DFT results

Within PBE, ZnMgFeH6 (space group F-43m) (remark: doubtful) is found to have a harmonic mean of the directional hole effective masses of 7.430 m₀.
Within PET-OMAD-S (machine-learned potential), LaIn2N3 (space group P-3m1) (P-3m1 order with 17% unlike pairs) is found to have a relative energy taking the P$\bar{3}$m1 atomic ordering with 33% unlike-species pairs as zero of 37.43 meV atom⁻¹.
the Fe-Co-Pd compound Fe$_{2}$CoPd (space group P4/mmm, No. 123) (biaxial ε$_{∥}$ = -3.6%, (001) plane) was studied in PBE, where its electronic DOS in a window of about ±0.2 eV centered on the Fermi energy equals 0.936 states/eV per atom, its mean Fermi velocity ⟨v$_{F}$⟩ equals 2.959 10⁵ m/s, its spin polarization around the Fermi energy equals -64.41 %, its max. atomic spin moment m$_{s}$ equals 2.785 Bohr magnetons and its mean in-plane normal stress in the tension-positive convention equals -5.951 GPa.
Within PBE, ordered NaTa$_{0.5}$Nb$_{0.5}$O$_{3}$ (space group Pmm2, No. 25) is found to have an E$_{form}$ of -2.59 eV/atom.
YSb$_{5}$O$_{12}$ (space group R$\bar{3}$m, No. 166) was studied in PBEsol, where its calculated minimum direct band gap equals 3.334 eV.
Within PET-OMat-S (machine-learned potential), ScNbC$_{2}$ (scandium niobium carbide) (space group R$\bar{3}$m, No. 166) (biaxial ε$_{∥}$ = -3%, (11$\bar{2}$0) plane) is found to have a V/N of 11.4 A^3/atom.
Within PBE, TaVO$_{5}$ (tantalum vanadium oxide) (space group P2$_{1}$/m, No. 11) (with the lattice vectors of TaNbO$_{5}$) is found to have a calculated minimum direct band gap of 1.049 eV.
Within optB88-vdW, CaBe2Ge2-type LaIr$_{2}$Si$_{2}$ (uniaxially strained by +1% along [001]) (remark: doubtful) is found to have an electronic DOS in a window of about ±0.2 eV centered on the Fermi energy of 0.599 states/eV per atom.
Within PBEsol, HfZrNi6 (space group P-6m2) (+1% uniaxial strain along [11-20]) is found to have an electronic DOS in a window of about ±0.2 eV centered on the Fermi energy of 0.272 states/eV per atom.
Within PBEsol, cinnabar-type HgSe (space group P3221) is found to have a V/N of 25.3 A^3/atom. Experiment gives HgSe (F-43m) a volume of 28.15 Å³/atom (diffraction).
ordered W$_{0.5}$Mo$_{0.5}$STe (space group P3m1, No. 156) (biaxial ε$_{∥}$ = -2%, (0001) plane) was studied in PBE+D3(BJ), where its calculated energy band gap equals 0.00 eV.
Within PET-MAD-S 1.6 (machine-learned potential), Hf3TiC4 (space group Cmmm) (+1.5% shear strain between [010] and [100]) is found to have an energy difference ΔE with respect to the unstrained lattice of 1.354 meV atom⁻¹ and a σ$_{shear}$ of 2.449 GPa.
Sc$_{4}$In$_{3}$YN$_{8}$ (scandium indium yttrium nitride) (space group Pm, No. 6) (biaxial ε$_{∥}$ = -0.8%, (001) plane) was studied in PBEsol, where its V/N equals 12.0 A^3/atom.
DyLaRu$_{6}$C$_{4}$ (dysprosium lanthanum ruthenium carbide) (space group P6/mmm, No. 191) (+3.6% equibiaxial strain in (11$\bar{2}$0), other strain components zero) was studied in r2SCAN, where its electronic DOS in a window of about ±0.4 eV centered on the Fermi energy equals 0.586 states/eV per atom, its spin polarization around the Fermi energy equals -28.70 % and its max. atomic spin moment m$_{s}$ equals 4.833 Bohr magnetons.
TiO$_{2}$-II (biaxial ε$_{∥}$ = +1%, (100) plane) was studied in LDA, where its cell parameter a equals 4.455 Å, its cell parameter along the b axis equals 5.500 Å, its cell length c equals 4.902 Å, its crystallographic density D$_{x}$ equals 4.416 g/cm³, its mean nearest-neighbour distance equals 1.867 Å and its shortest O–neighbor distance in the first coordination shell equals 1.867 Å. Experiment gives TiO2 (Pbcn) a = 4.531, b = 5.501, c = 4.906 Å (powder, on the paper's own axes). Experiment gives unstrained TiO2 (TiO2 II (α-PbO2 type), Pbcn) a density of 4.329 g/cm³.
Within PET-OMAD-S (machine-learned potential), eta-AuSn$_{4}$ (space group Ccce, No. 68) (biaxial ε$_{∥}$ = -1.5%, (001) plane) is found to have an energy difference ΔE with respect to the unstrained lattice of 3.008 meV atom⁻¹ and a mean in-plane normal stress in the tension-positive convention of -1.332 GPa.
WMoS4 (space group P-6m2) was studied in LDA, where its V/N equals 17.0 A^3/atom.
Within PET-OMAD-S (machine-learned potential), ordered Al$_{0.5}$Ga$_{1.5}$O$_{3}$ (space group R3, No. 146) (biaxial ε$_{∥}$ = +0.8%, (10$\bar{1}$0) plane) is found to have an energy difference ΔE with respect to the unstrained lattice of 1.443 meV atom⁻¹ and a mean in-plane normal stress in the tension-positive convention of 3.017 GPa.
Within GFN1-xTB (tight binding), ordered Ga$_{0.8}$Al$_{0.2}$P (space group R3m, No. 160) (remark: without LO-TO splitting) is found to have a highest phonon wavenumber at q = 0 (without LO–TO splitting) of 390 cm-1.
the Ag-Ni-In compound Ag$_{3}$Ni$_{2}$In (space group P$\bar{6}$m2, No. 187) (biaxial ε$_{∥}$ = -1%, (0001) plane) was studied in r2SCAN, where its cell parameter a equals 2.871 Å, its cell length c equals 13.11 Å, its crystallographic density D$_{x}$ equals 9.866 g/cm³, its mean nearest-neighbour distance equals 2.689 Å, its shortest In–neighbor distance in the first coordination shell equals 2.634 Å and its maximum first-shell bond length around indium equals 2.871 Å.
Within rev-vdW-DF2, hcp Pd (space group P6$_{3}$/mmc, No. 194) is found to have an electronic DOS in a window of about ±0.2 eV centered on the Fermi energy of 2.423 states/eV per atom and a mean Fermi velocity ⟨v$_{F}$⟩ of 2.403 10⁵ m/s.
Within PBE+D3(BJ), HfSSe (space group P3m1, No. 156) (biaxial ε$_{∥}$ = +0.5%, (0001) plane) is found to have an energy difference ΔE with respect to the unstrained lattice of 0.310 meV atom⁻¹ and a mean in-plane normal stress in the tension-positive convention of 0.756 GPa.
4H-SiC (initial symmetry P63mc) was studied in non-SCC DFTB (tight binding), where its ΔE relative to P3m1 equals 3.39 meV atom⁻¹.
Within rev-vdW-DF2, WVSe2Te2 (space group P3m1) (on the lattice of WMoSe2Te2) is found to have a net magnetic moment μ of 0.14 μB per atom.